compound, space group, case, functional, result, lab value
TcPt₃O₆, #65, -1.5% biaxial strain parallel to (010), PBEsol+DMFT, maximum PM-phase persistent d-shell moment 0.043 μB; maximum equal-time d-shell moment 1.140 μB; quasiparticle mass enhancement 1.021, -
K2NiF4-type calcium orthosilicate, #139, under 4 GPa, rMS-RPBEl, directionally averaged hole effective mass (harmonic mean) 1.081 m₀, -
FrK₂Ag₃Sb₂, #166, cell parameters taken from FrRb₂Ag₃Sb₂, PBEsol, elastic stiffness c33 27.24 GPa; elastic stiffness c44 13.33 GPa; ν_VRH 0.248; polycrystalline P-wave velocity 2.315 km s⁻¹; polycrystalline transverse sound velocity 1.340 km s⁻¹; θD from elastic constants 137.3 K, -
Na₃NbSe₂Te₂, #42, -, r²SCAN, calculated minimum direct band gap 1.058 eV, -
Mo5Pd, Cmmm, -, r²SCAN, formation enthalpy 0.15 eV atom⁻¹, -
PdPtBi₂O₈, #10, "under biaxial strain of +1% in the (100) plane, other dimensions fixed", PBEsol, ⟨dNN⟩ 2.036 angstrom; distance from oxygen to the closest atom in its first coordination shell 1.971 angstrom; longest center-to-vertex distance in the O coordination polyhedron 2.388 angstrom, -
CeCu₂Si₂, #139, -, MS1, volume per atom 15.8 Å³/atom, "volume 16.59 Å³/atom (198 K, diffraction)"
Ba₆MgAg, #139, -, PBEsol, lowest q = 0 optical phonon frequency ν_opt (minus sign if imaginary) 33.03 1/cm, -
Sc₂TaFe₂, #65, -, HSE06, DOS within ~0.2 eV of EF 0.369 states/eV per atom, -
Ta6FeAlGa, P-6, "+1% uniaxial strain along [0001], other dimensions held", PET-MAD-S 1.6 (machine-learned potential), strain energy per atom 0.964 meV/atom; longitudinal stress in uniaxial tension (+) or compression (−) 1.981 GPa, -
WOs₂Ga, #123, -, MACE-MPA-0 (machine-learned potential), formation enthalpy -0.03 eV atom⁻¹, -
C₂H₆Te₂, #19, -, r²SCAN+D3(BJ), volume per atom 14.3 Å³/atom, -